Calculated properties

We ran r2SCAN+U on Ni2MgLi3O6 (C2/m) and found that its site magnetic moment (max.) is 0.72 μB, its magnetisation μ0M is 0.12 T, its magnitude of the spin polarisation P at the Fermi energy is 100 % and its energy gain of the FM state over the most stable alternative spin configuration is 9 meV per magnetic atom.
When Al3Fe5W2 (I4/m) is calculated with r²SCAN, the site magnetic moment (max.) is 0.89 μB, the magnetisation μ0M is 0.00 T and the magnitude of the spin polarisation P at the Fermi energy is 0.0 %.
When BaCrRuH7 (P42/mmc) is calculated with r²SCAN, the site magnetic moment (max.) is 2.43 μB, the magnetisation μ0M is 0.31 T, the magnitude of the spin polarisation P at the Fermi energy is 100 % and the energy gain of the FM state over the most stable alternative spin configuration is 6 meV per magnetic atom.
We ran r2SCAN+U on Li2CuMnBr6 (P1) (remark: the magnetic order is undecided) and found that its site magnetic moment (max.) is 4.45 μB, its magnetisation μ0M is 0.19 T and its energy gain of the FM state over the most stable alternative spin configuration is 0.2 meV per magnetic atom.
We ran r²SCAN on VNbLaSrO6 (Pc) and found that its site magnetic moment (max.) is 1.88 μB, its magnetisation μ0M is 0.00 T and its energy gain of the FM state over the most stable alternative spin configuration is -69 meV per magnetic atom.
When CuMnGe (P3m1) is calculated with r²SCAN, the site magnetic moment (max.) is 3.93 μB, the magnetisation μ0M is 0.96 T, the magnitude of the spin polarisation P at the Fermi energy is 97 % and the energy gain of the FM state over the most stable alternative spin configuration is 13.8 meV per magnetic atom.
When VNiRb2Cl6 (Fm-3m) is calculated with r2SCAN+U, the site magnetic moment (max.) is 2.56 μB, the magnetisation μ0M is 0.24 T and the energy gain of the FM state over the most stable alternative spin configuration is 11 meV per magnetic atom.
When ScMn2Ca2O7 (P1) is calculated with r2SCAN+U (remark: the magnetic order is undecided), the site magnetic moment (max.) is 3.32 μB, the magnetisation μ0M is 0.62 T and the energy gain of the FM state over the most stable alternative spin configuration is 1 meV per magnetic atom.
When MnO2 (Fd-3m) is calculated with r2SCAN+U, the site magnetic moment (max.) is 2.70 μB and the energy gain of the FM state over the most stable alternative spin configuration is 5.8 meV per magnetic atom. Measurements on MnO2 (rutile, P42/mnm) find an ordered moment of 2.34 μB (for Mn, neutron scattering).
We ran r²SCAN on MnTlTe2 (P-3m1) and found that its site magnetic moment (max.) is 4.18 μB, its magnetisation μ0M is 0.40 T, its magnitude of the spin polarisation P at the Fermi energy is 86 % and its energy gain of the FM state over the most stable alternative spin configuration is 58.1 meV per magnetic atom.
We ran r²SCAN on CeOs4B4 (P42/n) and found that its site magnetic moment (max.) is 0.48 μB, its magnetisation μ0M is 0.00 T and its energy gain of the FM state over the most stable alternative spin configuration is -8 meV per magnetic atom.
We ran r²SCAN on Zn2Fe3Ge (P6/mmm) and found that its site magnetic moment (max.) is 2.37 μB, its magnetisation μ0M is 0.82 T, its magnitude of the spin polarisation P at the Fermi energy is 31 % and its energy gain of the FM state over the most stable alternative spin configuration is 41.3 meV per magnetic atom.
When NbSrS2 (C2/c) is calculated with r²SCAN, the site magnetic moment (max.) is 1.50 μB and the magnetisation μ0M is 0.00 T.
We ran HSE on MnCoF6 (R-3) and found that its site magnetic moment (max.) is 2.65 μB, its magnetisation μ0M is 0.69 T and its energy gain of the FM state over the most stable alternative spin configuration is 19 meV per magnetic atom.
We ran r2SCAN+U on Fe2AsO8P (P1) and found that its site magnetic moment (max.) is 3.85 μB, its magnetisation μ0M is 0.00 T and its energy gain of the FM state over the most stable alternative spin configuration is -13 meV per magnetic atom.
When MnOCl2 (Immm) is calculated with r2SCAN+rVV10, the site magnetic moment (max.) is 2.16 μB, the magnetisation μ0M is 0.00 T and the energy gain of the FM state over the most stable alternative spin configuration is -235.4 meV per magnetic atom.
When GeTc2O6 (P-31m) is calculated with r²SCAN, the site magnetic moment (max.) is 1.06 μB, the magnetisation μ0M is 0.00 T and the energy gain of the FM state over the most stable alternative spin configuration is -57 meV per magnetic atom.
We ran r2SCAN+U on Ti7F27 (C2/m) and found that its site magnetic moment (max.) is 0.69 μB, its magnetisation μ0M is 0.00 T and its energy gain of the FM state over the most stable alternative spin configuration is -24 meV per magnetic atom.
When Li5Fe2O7 (P-1) is calculated with r2SCAN+U, the site magnetic moment (max.) is 3.27 μB, the magnetisation μ0M is 0.00 T and the energy gain of the FM state over the most stable alternative spin configuration is -25 meV per magnetic atom.
When Li2Ni3O3F2 (I4/mmm) is calculated with r2SCAN+U, the site magnetic moment (max.) is 1.66 μB, the magnetisation μ0M is 0.00 T and the energy gain of the FM state over the most stable alternative spin configuration is -92 meV per magnetic atom.
We ran r2SCAN+U on TcMnBa2O6 (Fm-3m) and found that its site magnetic moment (max.) is 4.17 μB, its magnetisation μ0M is 0.34 T, its magnitude of the spin polarisation P at the Fermi energy is 98 % and its energy gain of the FM state over the most stable alternative spin configuration is 53 meV per magnetic atom.
When FeSr2AsO6 (Fm-3m) is calculated with r²SCAN, the site magnetic moment (max.) is 3.86 μB, the magnetisation μ0M is 0.00 T and the energy gain of the FM state over the most stable alternative spin configuration is -83 meV per magnetic atom.
We ran GGA-PBE on CrCs2I2Cl2 (Cmce) and found that its site magnetic moment (max.) is 3.37 μB, its magnetisation μ0M is 0.16 T and its energy gain of the FM state over the most stable alternative spin configuration is 0.0 meV per magnetic atom.
We ran r2SCAN+U on CrFe4CuO8 (C2/m) and found that its site magnetic moment (max.) is 3.73 μB, its magnetisation μ0M is 0.24 T, its magnitude of the spin polarisation P at the Fermi energy is 100 % and its energy gain of the FM state over the most stable alternative spin configuration is -153 meV per magnetic atom.
When NiFeTa4B4 (P4/mnc) is calculated with r²SCAN, the site magnetic moment (max.) is 2.12 μB, the magnetisation μ0M is 0.00 T, the magnitude of the spin polarisation P at the Fermi energy is 0.0 % and the energy gain of the FM state over the most stable alternative spin configuration is -54.1 meV per magnetic atom.
We ran r²SCAN on FeMnO4 (P312) and found that its site magnetic moment (max.) is 3.79 μB, its magnetisation μ0M is 0.21 T, its magnitude of the spin polarisation P at the Fermi energy is 100 % and its energy gain of the FM state over the most stable alternative spin configuration is -77 meV per magnetic atom.
We ran r²SCAN on FeF3 (ferric fluoride) (P6_322) and found that its site magnetic moment (max.) is 3.99 μB, its magnetisation μ0M is 0.00 T and its energy gain of the FM state over the most stable alternative spin configuration is -166 meV per magnetic atom. When FeF3 (Fd-3m) is measured, the ordered moment is 3.32 μB (for Fe, by neutron scattering). When FeF3 (R-3c) is measured, the saturation magnetisation is 0.004 T (300 K, weak net moment of antiferromagnet).
When MnRhP (Pnma) is calculated with r²SCAN, the site magnetic moment (max.) is 3.56 μB, the magnetisation μ0M is 0.97 T, the magnitude of the spin polarisation P at the Fermi energy is 20 % and the energy gain of the FM state over the most stable alternative spin configuration is 42.3 meV per magnetic atom. In experiments on MnRhP (P-62m), the saturation moment per atom is 1 μB (4.2 K, magnetization).
When Mn4ThCa2Si4 (Immm) is calculated with r²SCAN, the site magnetic moment (max.) is 3.73 μB, the magnetisation μ0M is 0.00 T, the magnitude of the spin polarisation P at the Fermi energy is 0.0 % and the energy gain of the FM state over the most stable alternative spin configuration is -162 meV per magnetic atom.
We ran GGA-PBE on RuNi2 (Immm) and found that its site magnetic moment (max.) is 0.37 μB, its magnetisation μ0M is 0.30 T, its magnitude of the spin polarisation P at the Fermi energy is 20 % and its energy gain of the FM state over the most stable alternative spin configuration is 3 meV per magnetic atom.
When VMg4O5 (I4/m) is calculated with r²SCAN, the site magnetic moment (max.) is 2.17 μB, the magnetisation μ0M is 0.00 T and the energy gain of the FM state over the most stable alternative spin configuration is -52 meV per magnetic atom.
We ran GGA-PBE on TiSr2H6 (P-3m1) and found that its site magnetic moment (max.) is 0.92 μB, its magnetisation μ0M is 0.00 T, its magnitude of the spin polarisation P at the Fermi energy is 0.0 % and its energy gain of the FM state over the most stable alternative spin configuration is -11 meV per magnetic atom.